First-principles data

With MACE-MPA-0 (machine-learned potential), we obtain for the magnesium tin nitride MgSnN2 (space group R-3m, #166) a volume of 16 Å³ per atom.

With PBEsol, we obtain for HgZnSTe (space group R3m) a volume of 27 Å³ per atom.

With PBEsol, we obtain for the titanium platinum silicide TiPtSi4 (space group R-3m, #166) a volume of 16 Å³ per atom.

Calculations on the iron nickel sulfide FeNi4S8 (space group R-3m, #166) with PBE (remark: doubtful) yield a volume of 17 Å³ per atom.

Calculations on AsIMg2 (space group R3m, #160) (ε_[11-20] = -3%, uniaxial) with SCAN yield a volume of 31 Å³ per atom.

Calculations on Si2GeO6 (space group C2) with PBEsol yield a volume of 13 Å³ per atom.

With PBE, we obtain for BaGeNi2Si (space group I4mm, #107) a volume of 20 Å³ per atom.

With LDA, we obtain for Sr2CaZr3O9 (space group Cmmm) a volume of 14 Å³ per atom.

Calculations on HfSnSe4 (space group Cmmm) with PET-MAD-S 1.6 (machine-learned potential) yield a volume of 26 Å³ per atom.

In the lab, PtTi (Pm-3m) shows a volume of 16.26 Å³/atom (diffraction). Calculations on β-PtTi with BLYP yield a volume of 17 Å³ per atom.

Calculations on the indium aluminum nitride InAl5N6 (space group P3m1, #156) with CHGNet 0.3.0+D3(BJ) (machine-learned potential) yield a volume of 11 Å³ per atom.

With PET-OMAD-S+D3(BJ) (machine-learned potential), we obtain for AsBiSb6Se12 (space group Pm, #6) a volume of 25 Å³ per atom.

Calculations on the lead tin hafnium oxide Pb2SnHfO6 (space group P4/mmm, #123) with PBEsol yield a volume of 14 Å³ per atom.

Calculations on WMo3S4Te4 (space group P3m1) (-1.5% uniaxial strain along [11-20]) with rev-vdW-DF2 yield a volume of 21 Å³ per atom.

With PBE+rVV10L, we obtain for HfSTe (space group P3m1, #156) a volume of 26 Å³ per atom.

When unstrained SiO2 (P6222) is measured, the volume is 13.23 Å³/atom (diffraction). With BKS (force field), we obtain for SiO2 (space group P6222) (-3% biaxial strain in the (11-20) plane) a volume of 13 Å³ per atom.

As measured, HfO2 (Pbca) has a volume of 11.04 Å³/atom (diffraction). Calculations on the hafnium oxide HfO2 (space group Pbca, #61) with PBE yield a volume of 12 Å³ per atom.

Calculations on MoSSe (space group P3m1, #156) with LDA yield a volume of 18 Å³ per atom.

With LDA, we obtain for intermetallic CsK2 (space group P6_3/mmc, #194) (-3% equibiaxial strain in (0001)) a volume of 71 Å³ per atom.

With PBE, we obtain for ordered GaP0.5Sb0.5 (space group P-4m2, #115) a volume of 25 Å³ per atom.

In the lab, NaNbO3 (Pbcm) shows a volume of 11.88 Å³/atom (diffraction). With MACE-MPA-0 (machine-learned potential), we obtain for the sodium niobium oxide NaNbO3 (space group R3m, #160) a volume of 13 Å³ per atom.

With PBE, we obtain for the barium iron hafnium oxide BaFe2HfO6 (space group R3, #146) (+2% equibiaxial strain in (10-10)) a volume of 13 Å³ per atom.

With MACE-MPA-0 (machine-learned potential), we obtain for the indium aluminum arsenide In2AlAs3 (space group I-4m2, #119) (ε_[110] = -2%, uniaxial) a volume of 27 Å³ per atom.

With PBE+rVV10L, we obtain for CdHgBe2S4 (space group P3m1) (+0.75% uniaxial strain along [0001]) a volume of 20 Å³ per atom.

Calculations on C2Ge2Si3Ta (space group Cmm2, #35) with PBE yield a volume of 16 Å³ per atom.

Calculations on the cesium thallium gold bromide Cs2TlAuBr6 (space group Fm-3m, #225) with PBE yield a volume of 36 Å³ per atom.

With SevenNet-0 (machine-learned potential), we obtain for intermetallic Co5Pd (space group R32, #155) (ε_[1-100] = -2%, uniaxial) a volume of 12 Å³ per atom.

Calculations on the zirconium chromium nitride ZrCrN2 (space group P-3m1, #164) with r2SCAN (remark: not the ground state) yield a volume of 11 Å³ per atom.

Calculations on MgHgAsBr (space group P3m1) with PBEsol yield a volume of 30 Å³ per atom.

Calculations on the niobium chromium aluminum carbide NbCrAlC (space group P-6m2, #187) (+2.4% equibiaxial strain in (11-20)) with PET-OMAD-S (machine-learned potential) yield a volume of 13 Å³ per atom.

Calculations on the indium gallium aluminum phosphide InGa2Al2P5 (space group Cm, #8) with LDA yield a volume of 21 Å³ per atom.

Calculations on B2O6ScY (space group R-3, #148) (+2% equibiaxial strain in (0001)) with LDA yield a volume of 11 Å³ per atom.